1. K3Au3Sb2 (R-3m), -1.5% uniaxial strain along [0001]: PET-OMat-S (machine-learned potential) (remark: without LO-TO splitting) ω_max(Γ) 182 cm^-1
2. InAlN2 (P3m1), -0.75% biaxial strain in the (0001) plane: DFT-LDA (remark: without LO-TO splitting) ω_max(Γ) 730 cm^-1
3. MoP (P-6m2): PET-OMat-S (machine-learned potential) (remark: without LO-TO splitting) ω_max(Γ) 402 cm^-1 [experiment: highest zone-centre phonon = 409 cm⁻¹ (single crystal, Raman at room temperature)]
4. zinc-blende GaAs (F-43m), -0.8% biaxial strain parallel to (001): GFN1-xTB (tight binding) (remark: without LO-TO splitting) ω_max(Γ) 216 cm^-1 [experiment: unstrained GaAs (F-43m): highest zone-centre phonon = 268.2 cm⁻¹ (far-infrared ellipsometry)]
5. HgCdBr₂I₂ (P-4m2), +1.5% biaxial strain parallel to (001): PBE+D3(BJ) (remark: without LO-TO splitting) ω_max(Γ) 165 cm^-1
6. AlSc₂N₃ (I4/mmm): SevenNet-0+D3(BJ) (machine-learned potential) (remark: without LO-TO splitting) ω_max(Γ) 718 cm^-1
7. BaSe₃ (P-42₁m): WC (remark: without LO-TO splitting) ω_max(Γ) 241 cm^-1
8. GeS, sheet: DFT-LDA (remark: without LO-TO splitting) ω_max(Γ) 330 cm^-1
9. anatase TiO₂, uniaxially strained by -1% along [110]: PET-OMat-S+D3(BJ) (machine-learned potential) (remark: without LO-TO splitting) ω_max(Γ) 629 cm^-1 [experiment: unstrained TiO2 (anatase, I41/amd): highest zone-centre phonon = 639 cm⁻¹ (powder, Raman)]
10. InLiTe₂ (P3m1), +2.25% biaxial strain parallel to (0001): PW91 (remark: without LO-TO splitting) ω_max(Γ) 308 cm^-1
11. GeSb2Se2Te2 (I-4m2): PET-OMAD-S (machine-learned potential) (remark: without LO-TO splitting) ω_max(Γ) 152 cm^-1
12. Zr₄HfO₁₀ (I4/m): r²SCAN (remark: without LO-TO splitting) ω_max(Γ) 668 cm^-1
13. B2 MgTl (Pm-3m), +0.75% biaxial strain in the (001) plane: GGA-PBEsol (remark: without LO-TO splitting) ω_max(Γ) 148 cm^-1
14. L10 GaTi (P4/mmm), +2.4% biaxial strain parallel to (001): GGA-PBE (remark: without LO-TO splitting) ω_max(Γ) 257 cm^-1
15. NiCu2Al (P2/m): GGA-PBEsol (remark: without LO-TO splitting) ω_max(Γ) 333 cm^-1
16. InCuGa2O4 (P-6m2): GGA-PBEsol (remark: without LO-TO splitting) ω_max(Γ) 714 cm^-1
17. GaInP₂ (P3m1), under biaxial strain of +4.5% in the (0001) plane, other dimensions fixed: GFN1-xTB (tight binding) (remark: without LO-TO splitting) ω_max(Γ) 332 cm^-1 [experiment: unstrained GaInP2 (alloy, F-43m): highest zone-centre phonon = 372 cm⁻¹ (infrared transmission)]
18. KSr2AsI2 (P-6m2): GGA-PBEsol (remark: without LO-TO splitting) ω_max(Γ) 176 cm^-1
19. SbTe (Fm-3m): SevenNet-l3i5 (machine-learned potential) (remark: without LO-TO splitting) ω_max(Γ) 38 cm^-1
20. InBa₂PO₆ (P4/mmm): PET-OMAD-S (machine-learned potential) (remark: without LO-TO splitting) ω_max(Γ) 1033 cm^-1
21. Pd (R-3m): GGA-PBEsol (remark: without LO-TO splitting) ω_max(Γ) 201 cm^-1
22. Ga₃In₂P₅ (R3m), under an applied pressure of 6 GPa: GGA-PBEsol (remark: without LO-TO splitting) ω_max(Γ) 405 cm^-1
23. ZrS₂, free-standing 2D crystal, biaxially strained in plane by +1%: SevenNet-0+D3(BJ) (machine-learned potential) (remark: without LO-TO splitting) ω_max(Γ) 318 cm^-1
24. Sn₈Cu₃Au₅ (P2/m): PET-MAD-S 1.6 (machine-learned potential) (remark: without LO-TO splitting) ω_max(Γ) 223 cm^-1